DFT results

formula  space group  case  theory  remark  result  expt.
Zr2SSeTe2  P3m1  -  r²SCAN+D3(BJ)  -  crystal density 5.550 g cm⁻³; average nearest-neighbor distance 2.735 Å; cell length a 3.844 Å; average distance from the Zr site to the atoms in its nearest-neighbour shell 2.744 Å  -
TiRuNiAl  F-43m  -  PBEsol  without LO-TO splitting  highest optical phonon frequency at Γ 327 cm-1  -
BaCo2Ge2  I4/mmm  -  HSE06  -  volume per atom 19.3 Å³/atom  -
C  Fd-3m  +2.4% biaxial strain in (110), no Poisson relaxation  SCC-DFTB (tight binding)  -  strain energy 27.33 meV atom⁻¹; average of the two in-plane principal stresses (tension taken as positive) 30.24 GPa  -
Sc2Se3  Fddd  -  PBEsol  -  crystal density 4.678 g cm⁻³; average nearest-neighbor distance 2.672 Å; cell length a 7.609 Å; lattice parameter b 10.72 Å; cell parameter along the c axis 22.75 Å; mean bond length at the Se site for 4-fold coordination 2.678 Å  density = 4.55 g/cm³ (Sc2S3 type, orthorhombic, 298 K), a = 7.668, b = 10.846 Å (diffraction cell quoted from ICSD 651804, on the paper's own axes)
AgAuIn2Te4  Fmm2  -  LDA  -  effective mass of electrons 0.19 m0  -
TiTa2NbC4  P4/mmm  -  SevenNet-l3i5 (machine-learned potential)  without LO-TO splitting  highest optical phonon frequency at Γ 666 cm-1  -
InSbO4  C2/m  -  r2SCAN  -  lowest zone-centre optic mode frequency (negative when imaginary) 81.65 cm-1; mean high-frequency relative permittivity 3.757; polarization-averaged long-wavelength refractive index 1.938  -